Simulation summary

CoRu$_3$ (P$\bar{6}$m2, hexagonal) by r2SCAN meta-GGA => total magnetic moment per atom 0.41 μB per atom
TaO(PO4) (Pnma) by HSE06 hybrid DFT => total magnetic moment per atom 0.00 μB per atom
MnP-type PtGe (Pnma, orthorhombic) by rev-vdW-DF2 => total magnetic moment per atom 0.00 μB per atom
Cu$_2$FeGeSe$_4$ (I$\bar{4}$2m, tetragonal) by r2SCAN meta-GGA => total magnetic moment per atom 0.00 μB per atom
Cu$_2$BeSiS$_4$ (I$\bar{4}$2m, tetragonal) by r2SCAN meta-GGA => total magnetic moment per atom 0.00 μB per atom
Lu$_2$V$_2$O$_7$ (C2/m, monoclinic) by r2SCAN meta-GGA (remark: the magnetic order is undecided) => total magnetic moment per atom 0.18 μB per atom; vs measured: Lu2V2O7 (Fd-3m): net moment 0.176 μB/atom (at 5 K, by magnetisation measurements, on a polycrystal)
CuGa$_3$As$_2$Te$_2$ (C2, monoclinic) by r2SCAN meta-GGA => total magnetic moment per atom 0.00 μB per atom
Ca3MgH2 (Cmcm) by r2SCAN meta-GGA => total magnetic moment per atom 0.00 μB per atom
BaErAl$_3$SiO$_3$N$_4$ (P6$_3$mc, hexagonal) by r²SCANh (remark: 4f moments left out) => total magnetic moment per atom 0.00 μB per atom
ScIn$_3$S$_6$ (R3, rhombohedral) by r²SCAN+rVV10 => total magnetic moment per atom 0.00 μB per atom
Rb$_2$Sn$_2$O$_3$ (I2$_1$3, cubic) by r²SCAN+rVV10 => total magnetic moment per atom 0.00 μB per atom
Ba$_3$CoO$_5$ (P4/ncc, tetragonal) by r2SCAN meta-GGA => total magnetic moment per atom 0.00 μB per atom
SrCr$_3$(P$_2$O$_7$)$_2$ (P2$_1$/c, monoclinic) by r²SCAN+U => total magnetic moment per atom 0.00 μB per atom
monoclinic Cu$_2$GeS$_3$ by r2SCAN meta-GGA => total magnetic moment per atom 0.00 μB per atom
Te2BrCl (C2/m) by r²SCAN+rVV10 => total magnetic moment per atom 0.00 μB per atom
Y$_2$CO (R$\bar{3}$m, rhombohedral) by r2SCAN meta-GGA => total magnetic moment per atom 0.00 μB per atom
CsCl-type LaIn (Pm-3m) by r2SCAN meta-GGA => total magnetic moment per atom 0.00 μB per atom
NaAlTe$_2$ (I$\bar{4}$2d, tetragonal) by r²SCAN+rVV10 => total magnetic moment per atom 0.00 μB per atom
YCo$_2$In (Pmma, orthorhombic) by r2SCAN meta-GGA (remark: the magnetic order is undecided) => total magnetic moment per atom 0.00 μB per atom
Ba$_4$Hf$_3$O$_{10}$ (I4/mmm, tetragonal) by PBE0 => total magnetic moment per atom 0.00 μB per atom
La$_5$Se$_7$ (C2/m, monoclinic) by r2SCAN meta-GGA => total magnetic moment per atom 0.00 μB per atom
Hf$_2$ZrGe$_2$ (P4/mbm, tetragonal) by r2SCAN meta-GGA => total magnetic moment per atom 0.00 μB per atom
Al$_4$B$_6$O$_{15}$ (R3, rhombohedral) by r²SCAN0 => total magnetic moment per atom 0.00 μB per atom
SrCu$_2$Sb$_2$ (P4/nmm, tetragonal) by r2SCAN meta-GGA => total magnetic moment per atom 0.00 μB per atom